CeIrSi3 (I4mm): theory against experiment

### Lattice constant a
| source | value | notes |
|---|---|---|
| DFT (PBEsol) | 4.194 Å | calculated |
| DFT (PBE) | 4.241 Å | calculated |
| experiment | 4.247 Å | polycrystal, 295 K, powder X-ray diffraction |

### Band gap
| source | value | notes |
|---|---|---|
| HSE12s | 0.00 eV | calculated |
| DFT (PBEsol) | 0.00 eV | calculated |
| PBEsol+U+SOC | 0.00 eV | calculated |
| DFT (PBE) | 0.00 eV | calculated |
| DFT (r2SCAN) | 0.00 eV | calculated |
| PBEsol+U | 0.00 eV | calculated |
| LDA (VWN) | 0.00 eV | calculated |
| experiment | 0 eV | a metal, no gap |

### Lattice constant c
| source | value | notes |
|---|---|---|
| DFT (PBEsol) | 9.732 Å | calculated |
| DFT (PBE) | 9.809 Å | calculated |
| experiment | 9.701 Å | polycrystal, 295 K, powder X-ray diffraction |